| Crystal | Space group | Case | Functional | Remark | Result | lab value |
|---|---|---|---|---|---|---|
| MgY2 | R32 | neutral Mg vacancy (VMg), 24-atom cell, Y-rich | PBEsol | - | E_f 1.63 eV | - |
| MgZnO2(110) surface | P4/mmm | 6.4 Å film | revPBE | - | calculated minimum direct band gap 2.520 eV | MgZnO2 (alloy, P63mc): band gap 4.5 eV (film) |
| rock-salt scandium nitride | Fm-3m | - | LDA | - | DOS near E_F (about ±0.2 eV) 0.030 states/eV per atom | - |
| SnSi4Ge5 | Imm2 | neutral Si-on-Ge antisite (SiGe) (site 2 of 5), 30-atom cell, from the pure elements | LDA | doubtful: it includes the strain energy of another functional's geometry | E_f 0.08 eV | - |
| NbAl12(001) surface | Im-3 | 7.6 Å film | PBEsol | - | DOS near E_F (about ±0.2 eV) 0.395 states/eV per atom | - |
| PdPt3S4 | Fmmm | - | PET-OMat-S (machine-learned potential) | - | Voigt–Reuss–Hill shear modulus 30.51 GPa; Young's modulus (Voigt–Reuss–Hill average) 83.49 GPa; maximum zone-centre phonon frequency ω_max of the modelled cell 435.6 cm⁻¹; energy of mixing ΔE_mix (reference states: PtS and PdS, both in space group P42/mmc) -0.513 meV atom⁻¹; ν_VRH 0.368; speed of sound (longitudinal, polycrystalline) 4.053 km/s | - |
| α-tin monoxide | - | two-dimensional structure, 2 layers | LDA | - | conduction band minimum below the vacuum level 3.76 eV | SnO (P4/nmm): electron affinity 3.8 eV (printed film about 4 nm thick, UPS) |
| NaBiF4 (sodium bismuth fluoride) | R-3m | (11-20) surface plane, 8.0 Å film | PET-OMAD-S (machine-learned potential) | - | surface energy per unit area 0.28 J/m2 | - |
| rhombohedral antimony(10-11) surface | R-3m | 14.4 Å film | LDA | - | WF 4.54 eV | Sb (R-3m): work function 4.56 eV (approximate, photoelectric threshold) |
| PbAl2SnO6 | R3 | - | HSE06@PBE | - | calculated energy of the lowest unoccupied state relative to the highest occupied state 2.309 eV | - |
| Hf2Pt2Se7S | - | two-dimensional structure | HSE06 | doubtful | conduction band minimum below the vacuum level 4.43 eV | - |
| TaSiC2 | P3m1 | As replacing C (AsC) (site 5 of 6), 1 in 18 | PBE | - | DOS near E_F (about ±0.4 eV) 0.322 states/eV per atom | - |
| Ni2GeSi(110) surface | Pmm2 | 9.1 Å film | PW91 | - | DOS near E_F (about ±0.2 eV) 0.286 states/eV per atom | - |
| Pd2Te2SeS | P3m1 | neutral Pd vacancy (next to 6 Te), 36-atom cell, from the pure elements | PET-MAD-S 1.6 (machine-learned potential) | doubtful: it includes the strain energy of another functional's geometry | E_f 1.59 eV | - |
| VTi3Si4 | Pmmm | Hf replacing Ti (Hf_Ti) (site 3 of 3), 1 in 12 | r2SCAN | - | DOS near E_F (about ±0.4 eV) 0.573 states/eV per atom | - |
| MoSnS4 | P-6m2 | Ta replacing Sn (TaSn), 1 in 4 | r²SCAN+D3(BJ) | - | unit-cell edge length a 3.352 Å; unit cell dimension c 12.23 Å; mean dopant–neighbour distance over the 6 closest atoms 2.438 Å; per-atom volume change ΔV/V_0 -1.012 % | - |